Calculated properties

Calculations on cubic BiBaO$_{3}$ (space group Fm$\bar{3}$m) with WC (remark: doubtful: it includes the strain energy of another functional's geometry) yield an energy relative to the C2/m phase of 30.45 meV atom⁻¹.
With r²SCAN, we obtain for Ga3Al2Sb5 (space group C2) a formation energy of -0.24 eV atom⁻¹.
Calculations on Sn$_{4}$Ge$_{9}$C$_{3}$ (space group P3m1) with r²SCAN yield a cell volume per atom of 21.1 A^3/atom.
Calculations on Cd3B2Sn3C2 (space group P-6m2) (+1.6% biaxial strain in the (0001) plane) with GGA-PBE yield an energy relative to the unstrained structure of 4.703 meV atom⁻¹ and a mean in-plane normal stress in the tension-positive convention of 2.542 GPa.
With r²SCAN, we obtain for Bi$_{2}$PbTe$_{4}$ (space group I$\bar{4}$m2) a cell volume per atom of 36.5 A^3/atom.
Calculations on GeTiO4 (space group P312) with r²SCAN yield a formation energy of -2.48 eV atom⁻¹.
Calculations on HgBr (space group I4/mmm) (+1.12% shear strain between [110] and [001]) with LDA yield a computed direct gap E$_{g}$,dir of 2.478 eV.
With PET-OMat-S (machine-learned potential), we obtain for CoAl (space group P213) (+3.6% biaxial strain in the (111) plane) an energy relative to the unstrained structure of 22.24 meV atom⁻¹ and a mean in-plane normal stress in the tension-positive convention of 7.829 GPa.
With GGA-PBEsol, we obtain for ordered Hf$_{0.25}$Ti$_{0.5}$Zr$_{0.25}$O$_{2}$ (space group Pmm2) (+1.8% shear strain between [010] and [001]) a m$_{e}$* of 0.71 mₑ.
With GGA-PBE, we obtain for ordered Cd$_{0.5}$Zn$_{0.5}$S (space group P3m1) a computed E$_{gap}$ of 1.31 eV.
With HSE06@PBE, we obtain for SnGeSi$_{4}$ (space group Imm2) a computed direct gap E$_{g}$,dir of 0.902 eV.
Calculations on fluorite-type Sn$_{2}$Pt with MACE-MPA-0 (machine-learned potential) yield a VRH shear modulus G of 23.65 GPa, a VRH Young's modulus of 64.84 GPa, an elastic stiffness c11 of 132.2 GPa, an elastic stiffness c12 of 59.47 GPa and an elastic stiffness c44 of 17.61 GPa.
Calculations on Mg4NSbBr2 (space group I-4m2) with GGA-PBEsol yield a cell volume per atom of 20.8 A^3/atom.
Calculations on FeIn$_{2}$F$_{4}$ (space group I4/mmm) with r²SCAN+rVV10 yield a net spin moment of 0.57 μB/atom.
With revPBE, we obtain for Ni$_{2}$SeO (space group P4/mmm) (at 7.5 GPa) a D(E) averaged from about 0.2 eV below to about 0.2 eV above E$_{F}$ of 0.797 states/eV per atom, a mean magnitude of the group velocity on the Fermi surface of 4.506 10⁵ m/s, a spin polarization near the Fermi level of -14.34 % and a largest local spin magnetic moment μ$_{spin}$ of 0.770 μ_B.
Calculations on ordered PdIn$_{0.5}$Al$_{1.5}$ (space group Fmm2) (-2% biaxial strain in the (100) plane) with GGA-PBEsol yield a computed E$_{gap}$ of 0.00 eV.
Calculations on Au$_{3}$Rb$_{3}$Sb$_{2}$ (space group R$\bar{3}$m) with RPBE (remark: doubtful) yield a m$_{e}$* of 0.39 mₑ.
With r²SCAN, we obtain for SnGeSi (space group Imm2) (+1% uniaxial strain along [100]) an energy relative to the unstrained structure of 0.816 meV atom⁻¹ and a stress along the uniaxial loading direction (positive for tension) of 1.092 GPa.
Calculations on SrTe2 (space group I4/mcm) with GW (G0W0 from PBE) yield a computed E$_{gap}$ of 0.90 eV.
With GGA-PBE, we obtain for Co$_{2}$Mg$_{9}$Ca (space group P6/mmm) (-0.8% uniaxial strain along [1-100]) a cell volume per atom of 22.5 A^3/atom.
With GGA-PBE, we obtain for WCrO6 (space group Fm-3m) (on the lattice of WMoO6) a largest local spin magnetic moment μ$_{spin}$ of 0.154 μ_B.
Calculations on ordered Cd$_{0.5}$Zn$_{0.5}$Te (space group Cm) (+3% biaxial strain in the (001) plane) with r²SCAN yield a reciprocal of the direction-averaged inverse hole effective mass of 0.309 mₑ and a mean in-plane normal stress in the tension-positive convention of 1.781 GPa.
With GGA-PBEsol, we obtain for Pb2CuWSe6 (space group I4/m) a cell volume per atom of 23.1 A^3/atom.
Calculations on Sn$_{2}$NiCuAg$_{4}$ (space group Pm) (-2.4% biaxial strain in the (001) plane) with GGA-PBE yield a longest Ni–X distance (X = first-shell neighbor) of 3.321 Å and a strain component in the direction normal to (001) of 4.190 %.
With r²SCAN, we obtain for Al$_{2}$GaScO$_{6}$ (space group P$\bar{3}$m1) a formation energy of -3.09 eV atom⁻¹.
With GGA-PBEsol, we obtain for TiWC$_{2}$ (space group P$\bar{6}$m2) (remark: without LO-TO splitting) a highest Γ-point phonon frequency of 731 cm-1.
Calculations on P (space group Cmce) with optB86b-vdW (remark: without LO-TO splitting) yield a highest Γ-point phonon frequency of 456 cm-1. Experimentally, it has a highest zone-centre phonon of 467 cm⁻¹ (orthorhombic A17 black phosphorus, Raman).
Calculations on trigonal BaSi$_{2}$ with MACE-MPA-0 (machine-learned potential) (remark: without LO-TO splitting) yield a highest Γ-point phonon frequency of 346 cm-1. Measurements on BaSi2 (orthorhombic, Pnma) find a highest zone-centre phonon of 486 cm⁻¹ (film, Raman microscopy).
Calculations on HfAl$_{2}$PbO$_{6}$ (space group I$\bar{4}$2m) with MACE-MPA-0 (machine-learned potential) yield a cell volume per atom of 10.7 A^3/atom.
With PET-OMat-S (machine-learned potential), we obtain for SnCSi14 (space group P-42m) (remark: without LO-TO splitting) a highest Γ-point phonon frequency of 610 cm-1.
Calculations on ZnSiO$_{3}$ (space group Ibam) (-2% biaxial strain in the (100) plane) with PBE0@PBE yield a computed E$_{gap}$ of 6.38 eV.
With GGA-PBEsol, we obtain for Mn$_{2}$ScInO$_{6}$ (space group P$\bar{3}$m1) (-3.6% biaxial strain in the (0001) plane, other dimensions held) a net spin moment of 0.71 μB/atom.